Calculated properties

| formula | space group | expt. | method | V/N [Å^3/atom] |
|---|---|---|---|---|
| BaSrZn2O2S2 | Amm2 | - | r²SCAN | 18.6 |
| Nb2Zr | Fmmm, No. 69 | - | PET-OMAD-S (machine-learned potential) | 18.9 |
| Zn3CdSe4 | P-43m | - | PBEsol | 23.7 |
| chalcopyrite GaCuSe2 | I-42d, No. 122 | volume = 21.76 Å³/atom (293 K, diffraction) | r²SCAN | 21.8 |
| SiTe2 | P-3m1, No. 164 | - | LDA | 26.8 |
| AlGaP2 | Pmn21, No. 31 | - | LDA | 20.1 |
| MoSTe | R3m | - | PET-OMat-S+D3(BJ) (machine-learned potential) | 20.3 |
| Al3GaSb3As | Pm, No. 6 | - | r²SCAN | 27.6 |